{"formula": "SrPd2In", "sg": "P63/mmc", "xc": "SevenNet-l3i5 (machine-learned potential)", "stiffness matrix element C44 [GPa]": 15.27, "Poisson's ratio (Voigt–Reuss–Hill average)": 0.324, "longitudinal sound speed in the polycrystalline material [km s⁻¹]": 3.264, "transverse elastic wave velocity in the polycrystal [km s⁻¹]": 1.667, "Debye temperature from elastic constants [K]": 192.2}
{"formula": "C9H10N2", "sg": "P21", "xc": "HSE06+D3", "lattice constant a [Å]": 5.952, "b [Å]": 7.329, "lattice constant c [Å]": 8.970, "calculated density [g/cm3]": 1.261, "mean NN distance [Å]": 1.095, "β angle of the conventional unit cell [°]": 100.1, "measured": "a = 6.048, b = 7.312, c = 9.024 Å (single crystal, 153 K, single-crystal X-ray diffraction, on the paper's own axes)"}
{"formula": "ordered Ga0.25Al0.75P0.5Sb0.5", "sg": "Amm2", "case": "uniaxial strain ∥ [001]: -2%", "xc": "optB88-vdW", "mh* (harmonic average over directions) [m0]": 0.200}
{"formula": "Ir2CuAl4", "sg": "R-3m", "case": "+1% (0001) biaxial strain", "xc": "r²SCAN", "cell volume per atom [Å³ per atom]": 14.8}
{"formula": "CO2", "sg": "P42/mnm", "case": "at 0.5 GPa", "xc": "rVV10", "remark": "doubtful", "mh* (harmonic average over directions) [m0]": 2.890}
{"formula": "Ag5PO4Te", "sg": "P4/nmm", "xc": "GGA-PBEsol", "bulk modulus B0 [GPa]": 77}
{"formula": "In2Ga4PSb5", "sg": "Cm", "xc": "HSE", "computed band gap [eV]": 0.47}
{"formula": "CsSe3", "sg": "P-1", "case": "uniaxial strain ∥ [001]: +2.4%", "xc": "HSE", "computed Eg^dir [eV]": 1.833}
{"formula": "Zr4MoGa3", "sg": "I4/mcm", "case": "at 16 GPa", "xc": "HSE12s", "computed band gap [eV]": 0.00}
{"formula": "Zr3Pd3Al2Ga", "sg": "Amm2", "xc": "WC", "remark": "doubtful: it includes the strain energy of another functional's geometry", "heat of formation [eV atom⁻¹]": -0.79}
{"formula": "HfZr3GeO10", "sg": "R3m", "xc": "GGA-PBEsol", "heat of formation [eV atom⁻¹]": -3.05}
{"formula": "UPtGe", "sg": "P-62m", "xc": "GGA-PBEsol", "magnetization M [μB/atom]": 0.78}
{"formula": "MgMn5Te6", "sg": "P3m1", "xc": "SevenNet-0 (machine-learned potential)", "polycrystalline shear modulus in the Voigt-Reuss-Hill approximation [GPa]": 5.16, "Young's modulus (Voigt–Reuss–Hill average) [GPa]": 14.73, "stiffness matrix element C11 [GPa]": 41.29, "stiffness matrix element C12 [GPa]": 31.21, "stiffness matrix element C13 [GPa]": 27.12, "stiffness matrix element C33 [GPa]": 51.24}
{"formula": "SrAu2B2", "sg": "Fddd", "xc": "HSE", "remark": "doubtful: it includes the strain energy of another functional's geometry", "heat of formation [eV atom⁻¹]": 0.21}
{"formula": "Cs2La2TeSe3", "sg": "P3m1", "xc": "GGA-PBEsol", "stiffness matrix element C13 [GPa]": 20.60, "stiffness matrix element C33 [GPa]": 54.64, "stiffness matrix element C44 [GPa]": 18.43, "Poisson's ratio (Voigt–Reuss–Hill average)": 0.271, "longitudinal sound speed in the polycrystalline material [km s⁻¹]": 3.268, "transverse elastic wave velocity in the polycrystal [km s⁻¹]": 1.831}
{"formula": "RbZnInCl6", "sg": "P312", "xc": "SevenNet-0 (machine-learned potential)", "heat of formation [eV atom⁻¹]": -1.41}
{"formula": "PbBi2O6", "sg": "P-31m", "xc": "MACE-MPA-0 (machine-learned potential)", "bulk modulus B0 [GPa]": 66}
{"formula": "Mg2YWO6", "sg": "R3", "xc": "SevenNet-0 (machine-learned potential)", "cell volume per atom [Å³ per atom]": 11.9}
{"formula": "Hf5RhRu4", "sg": "P4/mmm", "xc": "GGA-PBEsol", "cell volume per atom [Å³ per atom]": 16.5}
{"formula": "ordered Cu5Al0.5In0.5", "sg": "P-62m", "case": "under biaxial strain of +2% in the (0001) plane, other dimensions fixed", "xc": "PET-OMat-S (machine-learned potential)", "strain energy per atom [meV per atom]": 8.917, "avg. in-plane stress (+ = tension) [GPa]": 5.267}
{"formula": "Ti2W2Co2NiPt", "sg": "Cmmm", "case": "-0.5% biaxial strain in the (001) plane", "xc": "vdW-DF-cx", "computed band gap [eV]": 0.00}
{"formula": "Mn2CoInN", "sg": "P4/mmm", "case": "+2% (001) biaxial strain", "xc": "GGA-PBEsol", "magnetization M [μB/atom]": 0.67}
{"formula": "BaMg2LaNi", "sg": "P4/mmm", "xc": "LDA", "computed band gap [eV]": 0.00}
{"formula": "PbZn2SnS4", "sg": "Pmmm", "xc": "LDA", "remark": "doubtful: it includes the strain energy of another functional's geometry", "heat of formation [eV atom⁻¹]": -0.42}
{"formula": "Li5PTe", "sg": "P4/mmm", "xc": "r²SCAN", "cell volume per atom [Å³ per atom]": 17.3}
{"formula": "Li3ReH6", "sg": "Fm-3m", "xc": "GGA-PBEsol", "computed band gap [eV]": 0.00}
{"formula": "La2SbSe", "sg": "Fd-3m", "case": "under biaxial strain of +2.4% in the (001) plane, other dimensions fixed", "xc": "HSE", "mean density of states in a window of roughly ±0.4 eV centred on EF [states/eV per atom]": 0.356}
{"formula": "HgIn4Sb4Se", "sg": "R3m", "case": "uniaxial strain ∥ [11-20]: +0.8%", "xc": "HSE", "computed Eg^dir [eV]": 0.163}
{"formula": "TaRu6Al5", "sg": "Cmmm", "xc": "MACE-MPA-0 (machine-learned potential)", "heat of formation [eV atom⁻¹]": -0.70}
{"formula": "C10H8N2", "sg": "P21/c", "case": "uniaxial strain ∥ [001]: +1%", "xc": "rVV10", "electron effective mass m* [m0]": 4.55}
{"formula": "K2FeSe2O6", "sg": "R-3m", "xc": "OFR2", "remark": "doubtful: it includes the strain energy of another functional's geometry", "heat of formation [eV atom⁻¹]": -1.26}
{"formula": "CeGd2In3", "sg": "P4/mmm", "xc": "GGA-PBEsol", "remark": "without LO-TO splitting", "top zone-centre optical mode [cm-1]": 138}